DFT results

potassium fluoride (space group Fm$\bar{3}$m) | PET-OMAD-S (machine-learned potential) | Voigt–Reuss–Hill shear modulus: 17.92 GPa | Hill-averaged Young's modulus: 45.14 GPa | second-order elastic constant C$_{11}$: 66.08 GPa | second-order elastic constant C$_{12}$: 13.94 GPa | second-order elastic constant C$_{44}$: 13.88 GPa | Voigt-Reuss-Hill Poisson ratio ν$_{VRH}$: 0.260; vs experimental value: shear modulus = 16 GPa, Young's modulus = 41 GPa, C11 = 65.6 GPa (NaCl structure, single crystal, 298 K, adiabatic, ultrasonic), C12 = 14.6 GPa (single crystal, 300 K), C44 = 12.5 GPa (cubic, single crystal, 298 K), Poisson's ratio = 0.28
Nb$_{2}$BAs (space group P6$_{3}$/mmc) | PET-OMAD-S (machine-learned potential) | Voigt–Reuss–Hill shear modulus: 112.5 GPa | Hill-averaged Young's modulus: 279.6 GPa | second-order elastic constant C$_{11}$: 283.4 GPa | second-order elastic constant C$_{12}$: 99.83 GPa | second-order elastic constant C$_{13}$: 139.1 GPa | second-order elastic constant C$_{33}$: 316.7 GPa
CaI2 (space group Pnnm) | PET-OMAD-S (machine-learned potential) | Voigt–Reuss–Hill shear modulus: 7.19 GPa | Hill-averaged Young's modulus: 18.98 GPa | Voigt-Reuss-Hill Poisson ratio ν$_{VRH}$: 0.320 | longitudinal sound velocity v$_{l}$ (polycrystalline): 2.573 km/s | aggregate shear-wave velocity V$_{S}$: 1.324 km/s | θ$_{D}$^el: 129.4 K
Pb$_{2}$SnSe$_{2}$Te (space group I4/mmm) | PET-MAD-S 1.6 (machine-learned potential) | Voigt–Reuss–Hill shear modulus: 13.36 GPa | Hill-averaged Young's modulus: 36.37 GPa | second-order elastic constant C$_{11}$: 71.64 GPa | second-order elastic constant C$_{12}$: 46.47 GPa | second-order elastic constant C$_{13}$: 12.28 GPa | second-order elastic constant C$_{33}$: 107.7 GPa
rubidium chloride (space group R$\bar{3}$m) | PET-OMAD-S (machine-learned potential) | Voigt–Reuss–Hill shear modulus: 11.35 GPa | Hill-averaged Young's modulus: 28.57 GPa | maximum zone-centre vibrational frequency of the computational cell: 123.2 cm^-1 | Voigt-Reuss-Hill Poisson ratio ν$_{VRH}$: 0.259 | longitudinal sound velocity v$_{l}$ (polycrystalline): 3.194 km/s | aggregate shear-wave velocity V$_{S}$: 1.822 km/s; vs experimental value: RbCl (Fm-3m): Young's modulus = 19 GPa (polycrystal, 298 K), transverse speed of sound = 1.65 km/s (298 K); RbCl (cubic, Fm-3m): Poisson's ratio = 0.29 (polycrystal, 293 K); RbCl (rock salt, Fm-3m): shear modulus = 7.75 GPa (298 K, Hill average of single-crystal elastic constants, ultrasonic pulse), longitudinal speed of sound = 3.056 km/s (295 K, Hill average from single-crystal stiffnesses, ultrasonic pulse)
rock-salt lithium chloride (space group Fm$\bar{3}$m), 7.5 GPa | PBEsol | Voigt–Reuss–Hill shear modulus: 38.75 GPa | Hill-averaged Young's modulus: 97.17 GPa | second-order elastic constant C$_{11}$: 130.0 GPa | second-order elastic constant C$_{12}$: 33.71 GPa | second-order elastic constant C$_{44}$: 33.51 GPa; vs experimental value: LiCl (Fm-3m) at ambient pressure: C11 = 49.27 GPa (single crystal, 300 K), C12 = 23.1 GPa (single crystal, 295 K), C44 = 24.6 GPa (single crystal, 300 K); LiCl (NaCl structure, Fm-3m) at ambient pressure: shear modulus = 19.23 GPa (polycrystal, 298 K, Voigt-Reuss-Hill average of single-crystal constants, from single-crystal elastic constants), Young's modulus = 47.97 GPa (polycrystal, 298 K, Voigt-Reuss-Hill average of single-crystal constants, from single-crystal elastic constants)
TiMo$_{5}$Pt$_{2}$ (space group P$\bar{4}$m2) | PET-OMat-S (machine-learned potential) | Voigt–Reuss–Hill shear modulus: 71.76 GPa | Hill-averaged Young's modulus: 195.2 GPa | second-order elastic constant C$_{11}$: 375.9 GPa | second-order elastic constant C$_{12}$: 170.4 GPa | second-order elastic constant C$_{13}$: 157.6 GPa | second-order elastic constant C$_{33}$: 373.4 GPa
CdZn$_{2}$Se$_{3}$ (space group I$\bar{4}$m2) | PET-OMAD-S (machine-learned potential) | Voigt–Reuss–Hill shear modulus: 22.59 GPa | Hill-averaged Young's modulus: 59.92 GPa | second-order elastic constant C$_{11}$: 92.79 GPa | second-order elastic constant C$_{12}$: 29.42 GPa | second-order elastic constant C$_{13}$: 48.72 GPa | second-order elastic constant C$_{33}$: 78.90 GPa